DFT results

At the r²SCAN level, anti-ThCr2Si2-type La$_{2}$BiO$_{2}$ (+2.25% shear strain between [001] and [100]) (remark: without LO-TO splitting) shows a highest optical phonon frequency at Γ of 431 1/cm.

At the HSE06 level, CdZn3Hg2S5Se [Cm] (remark: without LO-TO splitting) shows a highest optical phonon frequency at Γ of 316 1/cm.

According to HSE06, InGa$_{2}$AsSb$_{2}$ [P3m1, No. 156] (remark: without LO-TO splitting) has a highest optical phonon frequency at Γ of 226 1/cm.

At the PET-OMAD-S (machine-learned potential) level, Sc$_{3}$ZnN [Pm$\bar{3}$m, No. 221] (remark: without LO-TO splitting) shows a highest optical phonon frequency at Γ of 494 1/cm.

At the PET-OMAD-S (machine-learned potential) level, AuZn$_{5}$ [P$\bar{6}$2m, No. 189] (remark: without LO-TO splitting) shows a highest optical phonon frequency at Γ of 218 1/cm.

According to HSE06, Hf$_{3}$W$_{3}$Ge$_{2}$Si [P$\bar{6}$2m, No. 189] (on the lattice of Ti3W3Ge2Si) (remark: without LO-TO splitting) has a highest optical phonon frequency at Γ of 486 1/cm.

At the r²SCAN level, ordered ZnS$_{0.2}$Te$_{0.8}$ [I$\bar{4}$m2, No. 119] (remark: without LO-TO splitting) shows a highest optical phonon frequency at Γ of 266 1/cm.

In the lab, ZnO (P63mc) shows a highest zone-centre phonon of 551.7 cm⁻¹ (single crystal, 10 K, inelastic neutron scattering). According to r²SCAN, ZnO [R3m] (remark: without LO-TO splitting) has a highest optical phonon frequency at Γ of 558 1/cm.